crystal & space group & system & method & remark & result & experiment \\
\hline
Mg$_4$PdAg$_2$ & R$\bar{3}$m & Pt$_{Ag}$, 1 in every 8 substituted & r2SCAN & - & ΔE$_{sub}$ -1.67 eV & - \\
ZrNbSb & Pnma & - & r2SCAN & - & density of states within about 0.4 eV of the Fermi energy 0.453 states/eV per atom & - \\
Sr$_3$AgIn & Cmcm & - & PBEsol & - & minimum optical phonon frequency ω$_{min}$ at the Γ point (imaginary modes negative) 33.43 cm⁻¹ & - \\
Ba2Ge2AsP3 & C2 & - & MACE-MPA-0 (machine-learned potential) & - & isotropic shear modulus μ (Hill approximation) 16.40 GPa; VRH-averaged elastic modulus E 44.12 GPa; highest phonon frequency at q = 0 for the cell used in the calculation 341.9 cm⁻¹; ΔE$_{mix}$ vs. I$\bar{4}$2d BaGeP$_2$ and I$\bar{4}$2d BaGeAs$_2$ 7.427 meV/atom; Poisson's ratio (Voigt–Reuss–Hill average) 0.345; longitudinal sound velocity v$_l$ (polycrystalline) 3.933 km/s & - \\
anti-CdCl2-type Y$_2$C & - & (10$\bar{1}$1) surface plane, t$_{film}$ = 6.1 Å & MS-B86bl & doubtful: it includes the strain energy of another functional's geometry & surface formation energy 1.18 J m-2 & - \\
Ti$_2$NbRh$_3$ & P4/mmm & (110) surface plane, t$_{film}$ = 4.1 Å & rMS-RPBEl & doubtful: it includes the strain energy of another functional's geometry & surface formation energy 2.09 J m-2 & - \\
Cu2HgSnTe4 & I-42m & Se_Te defect, sublattice concentration 1/16 & MACE-MPA-0 (machine-learned potential) & - & ΔE$_{sub}$ -0.16 eV & - \\
Mg$_2$Ga & P31m & V$_{Mg}^{0}$ (13-fold site), periodic cell with 54 atoms & PBEsol & - & density of states within about 0.4 eV of the Fermi energy 0.360 states/eV per atom & - \\
TaN & P-62m & Li substituting for Ta (6-fold site), 1 in 18 & PBEsol & - & ΔE$_{sub}$ 1.71 eV & - \\
Hf$_2$TiN & Immm & (100) surface plane, t$_{film}$ = 11.3 Å & vdW-DF-cx & - & work function 3.11 eV & - \\
D022 VAl$_3$ & - & Rh$_{Al}$ (site 2 of 2), 1 in every 27 substituted & SevenNet-0 (machine-learned potential) & - & ΔE$_{sub}$ -1.77 eV & - \\
imiterite (Ag2HgS2) & P21/c & - & HSE06 & - & minimum atomic pair distance r$_{min}$ 2.381 Å & - \\
ScGa$_2$AlO$_6$ & C2/c & F$_{O}$ (next to 1 Al, 1 Ga and 2 Sc), 8.33% F doping & r2SCAN & - & length of lattice vector a 9.487 Å; unit-cell edge length b 9.027 Å; c-axis lattice parameter 5.236 Å; mean dopant–neighbour distance over the 4 closest atoms 2.212 Å; change in cell volume per atom 3.180 % & - \\
EuCdSn & P6$_3$mc & - & BEEF-vdW & doubtful & density of states within about 0.4 eV of the Fermi energy 1.627 states/eV per atom & - \\
SnGe$_3$Se$_3$Te & R3m & (11$\bar{2}$0) surface plane, t$_{film}$ = 10.1 Å & SCAN & - & calculated energy gap 0.78 eV & - \\
V$_3$W$_3$Cr$_2$ & Immm & (010) surface plane, t$_{film}$ = 4.3 Å & PBEsol & - & density of states within about 0.2 eV of the Fermi energy 1.390 states/eV per atom & - \\
alpha-Fe$_2$O$_3$ & R$\bar{3}$c & (11$\bar{2}$0) surface plane, t$_{film}$ = 4.7 Å & r2SCAN & - & calculated energy gap 0.28 eV & bulk Fe2O3 (hematite (corundum type), R-3c): band gap 2.0 eV (literature experiment) \\
Pb$_4$CdSTe$_4$ & R$\bar{3}$m & - & HSE06 & - & formation energy from the elements -0.46 eV atom⁻¹ & - \\
YbAu$_3$ & Pmmn & (001) surface plane, t$_{film}$ = 10.4 Å & PBEsol & - & work function 3.40 eV & - \\
Ba$_3$SrCu$_4$O$_6$ & P1 & - & PBEsol & - & formation energy from the elements -1.73 eV atom⁻¹ & - \\
Zr$_3$Pd$_2$In & P4/mmm & (110) surface plane, t$_{film}$ = 6.6 Å & PBEsol & - & density of states within about 0.2 eV of the Fermi energy 0.907 states/eV per atom & - \\
PdAu$_6$Sn & P$\bar{6}$m2 & V$_{Au}^{0}$ (site 2 of 2), 24-atom host supercell, chemical potentials taken from the elemental phases & AM05 & doubtful: it includes the strain energy of another functional's geometry & E$_f$ 0.98 eV & - \\
AlB2-type MgB2 & P6/mmm & - & SCAN & - & density of states within about 0.4 eV of the Fermi energy 0.214 states/eV per atom & - \\
VNbO$_4$ & P2/c & (001) surface plane, t$_{film}$ = 5.0 Å & HSE06 & - & magnetization M 0.33 μB per atom & - \\